DFT results

WC gives HgZnAl6 (P4/mmm) (+2.4% biaxial strain in the (110) plane) a density of states within about 0.2 eV of the Fermi level of 0.367 states/eV per atom. r2SCAN+rVV10 gives GeC (germanium carbide) (P-6m2) (remark: doubtful) a density of states within about 0.2 eV of the Fermi level of 0.364 states/eV per atom. rSCAN gives SrCu2As2 (P-3m1) a density of states within about 0.2 eV of the Fermi level of 0.666 states/eV per atom. PBEsol predicts that AgCu2Sn (Pmm2) (-1.5% uniaxial strain along [001]) (remark: doubtful) has a density of states within about 0.2 eV of the Fermi level of 0.275 states/eV per atom. r2SCAN predicts that SnTe (tin telluride) (Pm-3m) has a density of states within about 0.2 eV of the Fermi level of 0.615 states/eV per atom, a mean Fermi velocity of 7.611 10⁵ m/s, a shear modulus (Hill average) of 9.27 GPa, a Young's modulus (Hill average) of 25.90 GPa, an energy relative to the rocksalt structure of 307.3 meV/atom and a Poisson's ratio (Hill average) of 0.397. Measurements on SnTe (Fm-3m) find a shear modulus of 19.7 GPa (ultrasonic pulse echo), a Young's modulus of 51.2 GPa (ultrasonic pulse echo) and a Poisson's ratio of 0.267 (isotropic average of measured elastic constants). RPBE predicts that FeTi2S2Se2 (C2/m) (pressure: 5 GPa) has a density of states within about 0.2 eV of the Fermi level of 0.505 states/eV per atom. RPBE gives AuGaSn (I4mm) a density of states within about 0.2 eV of the Fermi level of 0.424 states/eV per atom and a mean Fermi velocity of 10.84 10⁵ m/s. r2SCAN predicts that Ru2GeSi (P4/mmm) (-1% isotropic strain within the (110) plane) has a density of states within about 0.2 eV of the Fermi level of 0.148 states/eV per atom, an energy relative to the unstrained cell of 3.379 meV/atom and a mean in-plane stress, positive in tension of -4.033 GPa.